Calculated properties

Within HSE06+D3, orthorhombic Cu2 Os1 Te1 Ti8 [Cmcm, orthorhombic] is found to have a mean atomic volume of 15.1 A^3/atom. rhombohedral N6 Sc1 Ta3 [R3, rhombohedral] was studied in r²SCAN, where its mean atomic volume equals 11.7 A^3/atom. tetragonal H27 Li4 Pt9 [P4/mmm, tetragonal] was studied in r²SCAN, where its mean atomic volume equals 9.1 A^3/atom. tetragonal Pd1 Si3 [I$\bar{4}$m2, tetragonal] was studied in r²SCAN, where its mean atomic volume equals 18.4 A^3/atom. weberite-type Ag$_2$NiCrF$_7$ was studied in r²SCAN+U, where its mean atomic volume equals 13.0 A^3/atom. monoclinic Ga1 Mn2 Ni3 [C2/m, monoclinic] was studied in OFR2, where its mean atomic volume equals 11.6 A^3/atom. Within r²SCAN, Al3C2N [R-3m] is found to have a mean atomic volume of 10.5 A^3/atom. hexagonal potassium monoxide [P6$_3$/mmc, hexagonal] was studied in r²SCAN, where its mean atomic volume equals 19.3 A^3/atom. Measurements on K2O (Fm-3m) find a volume of 22.22 Å³/atom (diffraction). tetragonal Cs4 N6 Pt1 [I$\bar{4}$2d, tetragonal] was studied in r²SCAN+rVV10, where its mean atomic volume equals 26.5 A^3/atom. Within r²SCAN+U, Cu2FeF6 [P-1] is found to have a mean atomic volume of 14.2 A^3/atom. Within r²SCAN+rVV10, Ga3Bi5 [R3m] is found to have a mean atomic volume of 32.7 A^3/atom. SrCu4O3 [I-4] was studied in r²SCAN, where its mean atomic volume equals 15.1 A^3/atom. monoclinic Bi1 Se5 Sr2 Y1 [C2/m, monoclinic] (no spin) was studied in r²SCAN, where its mean atomic volume equals 31.6 A^3/atom. monoclinic vanadia [C2/c, monoclinic] was studied in r²SCAN, where its mean atomic volume equals 14.6 A^3/atom. When V2O5 (Pmmn) is measured, the volume is 12.80 Å³/atom (292 K, diffraction). Within r²SCAN, orthorhombic Ca2 Ga2 Te5 [Pna2$_1$, orthorhombic] (no spin) is found to have a mean atomic volume of 33.2 A^3/atom. Within r²SCAN+rVV10, orthorhombic Ag1 Br3 Hg1 [Pmn2$_1$, orthorhombic] is found to have a mean atomic volume of 28.1 A^3/atom. Within r²SCAN+rVV10, Cu3As2 [Ibam] is found to have a mean atomic volume of 14.8 A^3/atom. Within r²SCAN, orthorhombic Ga2 N1 [C222$_1$, orthorhombic] is found to have a mean atomic volume of 14.1 A^3/atom. Within r²SCAN, triclinic Gd1 O4 Zr1 [P$\bar{1}$, triclinic] is found to have a mean atomic volume of 12.3 A^3/atom. rhombohedral Be1 Mg1 Te2 [R3m, rhombohedral] was studied in r²SCAN+rVV10, where its mean atomic volume equals 27.7 A^3/atom. Cu3P [Cmcm] was studied in r²SCAN+rVV10, where its mean atomic volume equals 12.4 A^3/atom. Experimentally, Cu3P (P63cm) has a volume of 12.48 Å³/atom (diffraction). Within r²SCAN, triclinic Ag4 Ca1 O3 [P$\bar{1}$, triclinic] is found to have a mean atomic volume of 16.5 A^3/atom. Within r²SCAN, hexagonal Cr1 Cu3 W2 [P6$_3$/mmc, hexagonal] is found to have a mean atomic volume of 12.9 A^3/atom. monoclinic As3 Ba3 Rh1 [C2/m, monoclinic] (no spin) was studied in r²SCAN, where its mean atomic volume equals 31.2 A^3/atom.